Band gap, by material and method

### CrPS4 (C2/m)
| source | value | notes |
|---|---|---|
| experiment | 1.4 eV | optical gap, optical absorption edge |
| GW (G₀W₀@r2SCAN) | 2.34 eV | calculated |
| LDA | 0.38 eV | calculated |
| r²SCAN | 1.14 eV | calculated |

### C15 Laves phase CeMg2
| source | value | notes |
|---|---|---|
| experiment | 0 eV | MgCu2 type, a metal, no gap |
| r²SCAN | 0.00 eV | calculated |

### Rb2PdC2 (P-3m1)
| source | value | notes |
|---|---|---|
| experiment | 2.77 eV | optical gap, at the absorption edge's inflection point, at an unstated temperature, by diffuse reflectance, on a powder |
| GW (G₀W₀@LDA) | 2.15 eV | calculated |
| r²SCAN | 1.69 eV | calculated |
| PBE | 1.54 eV | calculated |

### C28H20F4N6 (P21/m)
| source | value | notes |
|---|---|---|
| experiment | 0.81 eV | optical gap, optical charge-transfer band |
| rVV10 | 0.00 eV | calculated |

### CaNi2As2 (I4/mmm)
| source | value | notes |
|---|---|---|
| experiment | 0 eV | a metal, no gap |
| r²SCAN | 0.00 eV | calculated |
| PBE | 0.00 eV | calculated |
| LDA | 0.00 eV | calculated |

### Remeika phase La3Co4Sn13
| source | value | notes |
|---|---|---|
| experiment | 0 eV | cP40 (Pr3Rh4Sn13 type), a metal, no gap |
| r²SCAN | 0.00 eV | calculated |

### NiI2 (C2/m)
| source | value | notes |
|---|---|---|
| experiment | 1.6 eV | single crystal, 2 K, optical absorption edge |
| r²SCAN | 0.98 eV | calculated |
| rVV10 | 0.15 eV | calculated |

### B1 LiCl
| source | value | notes |
|---|---|---|
| experiment | 9.4 eV | rock salt, mostly low-temperature values |
| experiment | 9.5 eV | NaCl structure, approximate value |
| HSE06 | 7.78 eV | calculated |
| GW (G₀W₀@r2SCAN) | 9.55 eV | calculated |
| r²SCAN | 7.29 eV | calculated |

### cinnabar (HgS) (P3121)
| source | value | notes |
|---|---|---|
| experiment | 2.0 eV | - |
| experiment | 2.03 eV | α, direct |
| experiment | 2.1 eV | red HgS |
| BLYP | 0.89 eV | calculated |
| HSE06 | 2.21 eV | calculated |
| GW (G₀W₀@PBEsol) | 1.67 eV | calculated |

### sulvanite-type Cu3TaS4 (P-43m)
| source | value | notes |
|---|---|---|
| experiment | 2.75 eV | sulvanite |
| experiment | 2.83 eV | powder, optical spectroscopy |
| experiment | 2.7 eV | optical gap, at an unstated temperature, by optical absorption |
| r²SCAN | 2.09 eV | calculated |
| GW (G₀W₀@PBE) | 2.74 eV | calculated |
| GW (G₀W₀@PBEsol) | 2.75 eV | calculated |

### Cs2HgSn3Se8 (P212121)
| source | value | notes |
|---|---|---|
| experiment | 1.96 eV | orthorhombic |
| LDA | 0.75 eV | calculated |
| PBEsol | 0.93 eV | calculated |
| r²SCAN | 1.54 eV | calculated |

### BaMo6Se8 Chevrel phase
| source | value | notes |
|---|---|---|
| experiment | 0 eV | Chevrel, a metal, no gap |
| r²SCAN | 0.00 eV | calculated |
| HSE06 | 0.00 eV | calculated |

### alpha-As2Te3 (C2/m)
| source | value | notes |
|---|---|---|
| experiment | 1.0 eV | monoclinic, 0 K |
| PBEsol | 0.22 eV | calculated |
| mBJ | 0.57 eV | calculated |
| LDA | 0.39 eV | calculated |

### ZrNCl (R-3m)
| source | value | notes |
|---|---|---|
| experiment | 2.5 eV | - |
| experiment | 3.0 eV | - |
| PBEsol | 1.72 eV | calculated |
| PBE | 1.86 eV | calculated |
| LDA | 1.70 eV | calculated |

### EuAuIn (Pnma)
| source | value | notes |
|---|---|---|
| experiment | 0 eV | metallic, no gap |
| r²SCAN | 0.00 eV | calculated |
| PBE | 0.00 eV | calculated |

### hcp Ru
| source | value | notes |
|---|---|---|
| experiment | 0 eV | a metal, no gap |
| GW (G₀W₀@PBEsol) | 0.00 eV | calculated |
| PBEsol | 0.00 eV | calculated |
| PBE | 0.00 eV | calculated |